| Formula | Symmetry | Case | Theory | Remark | Result | experimental value |
|---|---|---|---|---|---|---|
| CdI2-type FeBr2 | - | -0.5% uniaxial strain along [11-20] | DFT (LDA) | - | density of states N(E) averaged over approximately EF ± 0.2 eV 0.846 states/eV per atom; average electron speed at the Fermi level 1.254 10⁵ m/s; spin polarization P close to the Fermi level -99.97 %; largest atomic spin magnetic moment 3.471 μB; elastic strain energy 0.084 meV per atom; longitudinal stress in uniaxial tension (+) or compression (−) -0.342 GPa | unstrained FeBr2 (hexagonal, P-3m1): ordered moment 4.4 μB (for Fe, neutron diffraction) |
| HfAgGa2 | P4/mmm | +1.5% biaxial strain in the (001) plane | DFT (PBEsol) | - | density of states N(E) averaged over approximately EF ± 0.2 eV 0.333 states/eV per atom; average electron speed at the Fermi level 6.927 10⁵ m/s | - |
| ZrGeO4 | Pmmm | - | MACE-MPA-0 (machine-learned potential) | - | minimum optical phonon frequency ω_min at the Γ point (imaginary modes negative) 47.06 cm^-1 | - |
| MnCoNi6 | P4/mmm, tetragonal | +1.6% biaxial strain in the (001) plane, other dimensions held | AM05 | - | DOS at the Fermi level 1.182 states/eV per atom; spin polarization P close to the Fermi level -64.64 %; largest atomic spin magnetic moment 3.157 μB | - |
| MgSc2O4 | Fd-3m, cubic | - | PW91 | - | volume per atom 12.2 A^3/atom | - |
| Cs2TeI6 | Fm-3m, cubic | - | DFT (PBEsol) | - | minimum optical phonon frequency ω_min at the Γ point (imaginary modes negative) 11.15 cm^-1; average ε∞ 5.978; n∞ (orientational average) 2.445; ne − no 0.000 | - |
| CsSrCl3 | Cm | +1.5% uniaxial strain along [100], other dimensions held | DFT (LDA) | - | computed E_gap 4.68 eV | - |
| beta-quartz SiO2 | - | +0.5% uniaxial strain along [1-100] | AM05 | - | CBM effective mass 0.53 m0 | SiO2 (amorphous): electron mass 0.5 m_e (film, tunnelling effective mass, thermally grown thin oxide, Fowler-Nordheim tunnelling) |
| Si2COS | Cc | -1.6% uniaxial strain along [010] | PBE0@PBE | - | computed Eg^dir 4.711 eV | - |
| NaCl-type CdTe | - | - | DFT (LDA) | - | density of states N(E) averaged over approximately EF ± 0.2 eV 0.445 states/eV per atom; average electron speed at the Fermi level 6.110 10⁵ m/s; modulus of rigidity (Hill average) 23.90 GPa; E_Hill 63.60 GPa; elastic stiffness coefficient c11 113.6 GPa; elastic stiffness coefficient c12 36.82 GPa | CdTe (F-43m): shear modulus 14.2 GPa; CdTe (zincblende, F-43m): Young's modulus 37 GPa |
| CdPbAs2 | P-4m2 | at 2 GPa | SCAN | doubtful | density of states N(E) averaged over approximately EF ± 0.2 eV 0.119 states/eV per atom | - |
| Pb2SSe | Imma | - | DFT (PBEsol) | - | volume per atom 27.1 A^3/atom | - |
| Cu2AgSn | Fm-3m, cubic | +1.5% shear strain between [110] and [001] | DFT (r2SCAN) | - | density of states N(E) averaged over approximately EF ± 0.2 eV 0.207 states/eV per atom; average electron speed at the Fermi level 13.02 10⁵ m/s; elastic strain energy 0.615 meV per atom; τ_shear 0.874 GPa | - |
| ordered Sn0.75Si0.25O2 | C2/m, monoclinic | - | DFT (PBE) | - | computed E_gap 1.24 eV | - |
| Cr2OSe | R-3m | - | DFT (PBEsol) | - | volume per atom 13.5 A^3/atom | - |
| KCrS2 | R-3m, rhombohedral | spins alternating (0001) planes | DFT (r2SCAN) | - | lattice constant a 3.648 Å; cell length c 21.25 Å; density ρ 3.157 g cm⁻³; average nearest-neighbor distance 2.617 Å | KCrS2 (F5_1 type, R-3m): a = 3.62, c = 21.2 Å |
| AlBNAs | P-6m2 | - | PBE+D3 | - | formation energy from the elements -0.20 eV per atom | - |
| ordered ZnSe0.8Te0.2 | I-4m2, tetragonal | +2% biaxial strain in the (100) plane, other dimensions held | Stillinger-Weber (force field) | - | elastic strain energy 9.636 meV per atom; mean in-plane normal stress in the tension-positive convention 3.132 GPa | - |
| ordered Hf0.5Zr0.5S2 | P-3m1, trigonal | - | PBE+D3(BJ) | - | directionally averaged hole effective mass (harmonic mean) 0.640 m0 | - |
| HgScF4 | R-3m, rhombohedral | - | DFT (r2SCAN) | - | formation energy from the elements -3.08 eV per atom | - |
| CrTaO4 | Cmmm | - | DFT (PBEsol) | - | largest atomic spin magnetic moment 2.381 μB | - |
| rutile SnO2 | - | +3% biaxial strain in the (001) plane | PBE0 | - | computed Eg^dir 2.831 eV | unstrained SnO2 (P42/mnm): band gap 3.6 eV (300 K, optical) |
| TiSeTe | P-3m1, trigonal | -1% biaxial strain in the (0001) plane | PBE+D3(BJ) | - | density of states N(E) averaged over approximately EF ± 0.2 eV 0.526 states/eV per atom; elastic strain energy 1.831 meV per atom; mean in-plane normal stress in the tension-positive convention -0.867 GPa | - |
| Sc2InN3 | P-3m1, trigonal | at 1.5 GPa | DFT (PBE) | - | computed Eg^dir 2.104 eV | - |